Simulation summary

IrRhCdAl (space group F-43m, cubic) by PET-OMat-S (machine-learned potential) => Hill shear modulus 63.65 GPa, VRH-averaged elastic modulus E 171.0 GPa, C11 255.0 GPa, C12 144.7 GPa, C44 70.01 GPa, VRH Poisson's ratio 0.343
Zn4SeS2Te (space group Cm, monoclinic) by r²SCAN => electron effective mass m* 0.17 m_e
TiVIr2O8 (space group Immm, orthorhombic) by SCAN => net magnetization 0.04 μB/atom
IrPt3Si8 (space group Pm-3m, cubic) by HSE06 => B0 185 GPa
NaCl-type GaAs by HSE06 => cell volume per atom 18.9 Å³ per atom [experiment: GaAs (F-43m): volume = 22.59 Å³/atom (diffraction)]
ScCo4Zn (space group F-43m, cubic), +3% uniaxial strain along [111] by PBEsol => net magnetization 0.74 μB/atom
Li2SiF6 (space group P-31m) by r²SCAN => electron effective mass m* 0.69 m_e
YIn2GaN4 (space group P-42m, tetragonal) by HSE06 => cell volume per atom 15.0 Å³ per atom
Y6Ge3Se2S (space group C2/m, monoclinic), +0.75% biaxial strain in the (001) plane by PBEsol => lowest optical phonon frequency at Γ (imaginary shown as negative) 97.18 cm^-1
Ga2Se3 (space group R-3c, rhombohedral) by HSE06 => density of states N(E) averaged over approximately EF ± 0.2 eV 0.056 states/eV per atom
TiV2Ru (space group F-43m), at 3 GPa by PBEsol => cell volume per atom 13.3 Å³ per atom
In2Te5(I) by r2SCAN+D3(BJ) => cell volume per atom 35.2 Å³ per atom [experiment: In2Te5 (C2/c): volume = 35.19 Å³/atom (diffraction)]
RhPt3Zn4 (space group P4/mmm, tetragonal) by HSEsol => density of states N(E) averaged over approximately EF ± 0.2 eV 0.130 states/eV per atom
BaSr3O4 (space group Pm-3m, cubic) by r²SCAN => length of lattice vector a 5.277 Å, theoretical density 5.244 g/cm^3, average nearest-neighbor distance ⟨dNN⟩ 2.639 Å, shortest Sr nearest-neighbour distance 2.639 Å, largest Sr–ligand distance in the first coordination shell 2.639 Å
CsCoS2 (space group Immm, orthorhombic), -1.2% uniaxial strain along [001] by PBEsol => net magnetization 0.14 μB/atom
Be2Ge2P3Sb (space group C2, monoclinic) by PBEsol (remark: doubtful) => total (electronic + ionic) dielectric constant 14.1
Ag2ZnGeSe4 (space group I-42m, tetragonal) by PBEsol => cell volume per atom 24.2 Å³ per atom
L12 Pt3Pb (space group Pm-3m, cubic) by WC => density of states N(E) averaged over approximately EF ± 0.2 eV 0.308 states/eV per atom, average Fermi velocity 2.901 10⁵ m/s
Hg2Cd3S2Te3 (space group Imm2) by HISS => cell volume per atom 30.6 Å³ per atom
Ti2RhPtIn2 (space group P-6m2, hexagonal) by SevenNet-l3i5 (machine-learned potential) => cell volume per atom 17.4 Å³ per atom
Ta2AsP (space group Pmc2_1, orthorhombic) by PBEsol => intrinsic resistivity at 300 K 44.9 μΩ·cm
NiAu2Zn (space group P4mm) by r²SCAN => theoretical density 14.69 g/cm^3, average nearest-neighbor distance ⟨dNN⟩ 2.572 Å
Cd8S2Te5Se (space group P1) by r²SCAN => formation energy per atom -0.64 eV atom⁻¹
Li4HgP2 (space group R-3m, rhombohedral) by PBEsol+D3(BJ) => formation energy per atom -0.52 eV atom⁻¹